Calculated properties

the Boltzmann equation for a metal (on r²SCAN's electron-phonon coupling, with PBEsol's spin-orbit correction) run on 1T-TiTe2 (remark: relaxed again to a volume 9% larger than its try's) finished: mean free path of electrons at 300 K in r2SCAN, with any correction for spin-orbit coupling = 3.9 nm, phonon-limited resistivity at 300 K in r2SCAN, with any correction for spin-orbit coupling = 96.77 μΩ cm
r²SCAN+rVV10 run on K2TeS2 (space group Cmc21) finished: bulk modulus = 22 GPa
r²SCAN+rVV10 run on SrCu2GeS4 (space group P3221) finished: volume = 20 Å³/atom; vs experiment: SrCu2GeS4 (P32): volume = 20.81 Å³/atom (diffraction)
r²SCAN+rVV10 run on Ag2CdSiTe4 (space group I-42m), (001) surface finished: ionization energy = 5.1 eV
r²SCAN+rVV10 run on Ba2N(01-18) (space group R-3m) (remark: perhaps lowered by a distortion) finished: surface energy = 0.5 J/m2
HSE06 run on LaTa3O9 (space group P21/m) finished: calculated band gap = 5.2 eV; vs experiment: LaTa3O9 (perovskite): band gap = 3.87 eV
r2SCAN run on NaH2AsO4·H2O (space group P212121) finished: density = 2.73 g/cm³, energy above competing phases = -2 meV/atom, cohesive energy = 3.83 eV/atom; vs experiment: NaH2AsO4(H2O) (phase not stated): density = 2530 kg/m³, or 2.53 g/cm³ (298 K)
G0W0@r²SCAN run on Hf5Te4 (space group I4/m) finished: lifetime of electrons at 2 eV by G0W0 = 6.7 fs, inelastic mean free path of electrons at 2 eV by G0W0 = 2.2 nm, inelastic mean free path of electrons at 5 eV by G0W0 = 0.5 nm, lifetime of holes at 2 eV by G0W0 = 4.3 fs, inelastic mean free path of holes at 2 eV by G0W0 = 1.2 nm
Boltzmann equation in r²SCAN+U run on beta-Cu2V2O7 (space group C2/c) finished: share of the lattice thermal conductivity that is tunnelling between modes at 300 K by the Boltzmann equation in r2SCAN+U = 31.10 %, mean width of the phonons, as a share of their frequency, at 300 K by the Boltzmann equation in r2SCAN+U = 5.31 %
r²SCAN+rVV10, for the best-conducting or the mean polarisation run on TbAl2Ge2 (space group P-3m1) (remark: above a zero of ε1 at 1.39 eV that is too damped to count) finished: energy of the lowest plasmon for the best-conducting or the mean polarisation = 15.51 eV
r²SCAN with independent particles and HSE06's gap, at long wavelengths run on NbRuSb half-Heusler finished: long-wave birefringence by independent particles = 0.000, long-wave refractive index by independent particles = 4.19
HSE06+D3 run on MgSeO3 (space group Pnma) finished: formation energy = -1.7 eV/atom; vs experiment: MgSeO3 (phase not stated): formation enthalpy = -1.8663 eV/atom (298.15 K, solution calorimetry)
HSE06 run on BaSrY4O8 (space group Pmc21) finished: volume = 15 Å³/atom
r2SCAN run on Rh3Sn (space group P63/mmc) finished: volume = 15 Å³/atom
r²SCAN+DMFT at 600 K, paramagnetic run on CaNi(CO3)2 (space group R-3), double counting: following, kelvin: 600 finished: paramagnet's gap by DMFT = 6.2 eV, paramagnet's largest lasting local moment along one axis by DMFT = 1.90 μB, largest instantaneous local moment along one axis by DMFT = 1.91 μB
PBEsol run on Zr4TaC4 (space group I4/m) finished: shear modulus = 133 GPa, Young's modulus = 328 GPa
HSE06 with spin-orbit coupling where it matters, at 300 K run on AgInSeS (space group Cc), carriers: holes finished: density-of-states mass of the holes in HSE06 = 0.62 mₑ
r²SCAN+rVV10 run on Cs2HgAsI6(210) (space group Fm-3m) finished: work function = 4.8 eV
HSE06 run on PdS2Cl6 (space group P-1) finished: calculated band gap = 2.9 eV
r²SCAN+rVV10 run on SrAg2SnS4 (space group I222) finished: shear modulus = 17 GPa, Young's modulus = 45 GPa
r2SCAN run on Cd3Te2S(22-1) (space group Cc) finished: surface energy = 0.4 J/m2
HSE06 run on MgHfO3 (space group R-3), temperature: 300 finished: lattice thermal conductivity in its best direction at 300 K by the Boltzmann equation in HSE06 = 8.60 W/(m K), mean lattice thermal conductivity with one isotope of each element at 300 K by the Boltzmann equation in HSE06 = 8.57 W/(m K), share of the heat-carrying phonons' scattering that is by four-phonon collisions at 300 K by the Boltzmann equation in HSE06 = 4.8 %, free path beyond which half of the heat is carried at 300 K by the Boltzmann equation in HSE06 = 71.1 nm, lattice thermal conductivity along a at 300 K by the Boltzmann equation in HSE06 = 8.60 W/(m K), lattice thermal conductivity along b at 300 K by the Boltzmann equation in HSE06 = 8.60 W/(m K)
r²SCAN+rVV10 run on rock-salt ZrN (space group Fm-3m), (100) surface finished: work function = 2.2 eV; vs experiment: ZrN (Fm-3m): work function = 3.9 eV
r2SCAN run on Cu2GaBS4 (space group I-4) finished: lattice thermal conductivity in its best direction at 300 K by the Boltzmann equation in r2SCAN = 7.14 W/(m K)
optB86b-vdW run on Nb2PtTe6 (space group C2/m) finished: net magnetic moment = 0.0 μB/atom
r2SCAN run on Dy2NiAs2(10-14) (space group P63/mmc), without spin polarization finished: work function = 3.5 eV
r²SCAN+rVV10 run on KHfTe2 (space group P-3m1), without spin polarization finished: volume = 31 Å³/atom
HSE06 run on MgHfF6 (space group Fm-3m) finished: calculated band gap = 9.7 eV
r2SCAN run on RhO2 (space group Pa-3) finished: formation energy = -0.9 eV/atom; vs experiment: RhO2 (P42/mnm): formation enthalpy = -244.9 kJ/mol (powder, 298.15 K, solid-state EMF cell)
phonons alone in r²SCAN, at 300 K run on Ta5W5Mo2 (space group C2/m) finished: mean free path of electrons at 300 K in r2SCAN = 12.9 nm
r2SCAN run on CaAl2O4 (space group P21/m) finished: volume = 10 Å³/atom; vs experiment: CaAl2O4 (P21/c): volume = 12.73 Å³/atom (diffraction)
r2SCAN run on La3Ir3O11 (space group Pn-3) (remark: the magnetic order is undecided) finished: largest atomic moment = 0.44 μB, magnetisation = 0.03 T, size of the spin polarisation at Fermi level = 41 %, lead of parallel spins over the best other order = -12 meV per magnetic atom